crystal & symmetry & system & method & remark & result & observed \\
\hline
MoSn2O6 & P42/mnm & - & DFT-HSE06 & - & net magnetic moment μ 0.22 μB per atom & - \\
brannerite-type ZnV$_2$O$_6$ & C2/m & - & DFT-r2SCAN & - & volume per atom 11.0 Å³/atom & ZnV2O6 (C2): volume = 11.07 Å³/atom (diffraction) \\
ordered MgS$_{0.25}$Se$_{0.5}$Te$_{0.25}$ & Pmm2 & under an applied pressure of 2 GPa & DFT-PBEsol & - & calculated band gap E$_g$ 1.93 eV & - \\
Ag$_8$Ni & I4/mmm & - & DFT-PBEsol & - & B$_0$ 127 GPa & - \\
Li9Mg2GeO3 & P-3m1 & - & DFT-r2SCAN & - & crystallographic density D$_x$ 1.858 g/cm³; average nearest-neighbor distance 2.154 Å; lattice parameter a 5.787 Å; lattice parameter c 7.141 Å; mean distance d$_{avg}$ of the 12 nearest atoms from the Ge site 2.840 Å & - \\
Mn$_6$C$_2$O & P4$_2$/mnm & - & DFT-HSE06 & doubtful: it includes the strain energy of another functional's geometry & ΔE$_f$ 0.04 eV atom⁻¹ & - \\
Ni3Sn & Pmmn & - & DFT-PBEsol & - & density of states N(E) averaged over approximately E$_F$ ± 0.2 eV 0.634 states/eV per atom & - \\
C$_2$I$_4$O$_2$Pt$_2$ & C2/c & biaxially strained by -1.5% in the (001) plane & HSE06+D3(BJ) & - & calculated band gap E$_g$ 2.55 eV & - \\